Computed values

Q: What does r2SCAN+rVV10 give for orthorhombic molybdenum dichloride dioxide (Cmc21, orthorhombic)?
A: The modulus of elasticity in shear is 15 GPa and the tensile modulus is 35 GPa.

Task: estimate the r²SCAN result for rhombohedral Mg-Ir-Ga compound Mg3Ir3Ga2 (R3m, rhombohedral).
Answer: density ρ 11.07 g/cm^3, atomization energy per atom 4.43 eV per atom and total DOS at the Fermi energy 0.45 per eV per atom

As measured, YCuSi (P63/mmc) has a volume of 18.49 Å³/atom (diffraction).
Q: What does r²SCAN give for hexagonal YCuSi (yttrium copper silicide) (P63/mmc, hexagonal)?
A: The atomic volume is 18.6 Å³/atom.

Task: estimate the r²SCAN result for LiCdInF6 (P-31c).
Answer: atomic volume 13.0 Å³/atom

Q: What does GGA-PBE give for rhombohedral yttrium oxyhydroxide (R3, rhombohedral)?
A: The density ρ is 4.53 g/cm^3, the ΔE vs. competing phases is 48 meV per atom and the atomization energy per atom is 5.77 eV per atom.

Q: What does r²SCAN give for orthorhombic W2MoO9 (tungsten molybdenum oxide) (Cmm2, orthorhombic)?
A: The density ρ is 5.51 g/cm^3 and the atomization energy per atom is 6.14 eV per atom.

Q: What does r²SCAN give for hexagonal Li-Pd compound Li11Pd4 (P-6m2, hexagonal)?
A: The ΔH_f is -0.25 eV per atom.

Task: estimate the r2SCAN+U result for trigonal CoMnF6 (cobalt manganese fluoride) (P312, trigonal).
Answer: total magnetic moment per atom 0.75 μ_B/atom

Q: What does r²SCAN give for TaCoIr6 (Fm-3m)?
A: The ΔH_f is -0.30 eV per atom.

Task: estimate the r²SCAN result for tetragonal ordered LiInSn0.5Si0.5 (I-42d, tetragonal).
Answer: atomic volume 22.6 Å³/atom

Q: What does r2SCAN+U give for scheelite-type calcium molybdate (I41/a, tetragonal)?
A: The total magnetic moment per atom is 0.00 μ_B/atom.

Q: What does r2SCAN+rVV10 give for rhombohedral Cs-K-Au-Bi compound Cs2KAu3Bi2 (R-3m, rhombohedral)?
A: The compression modulus is 20 GPa.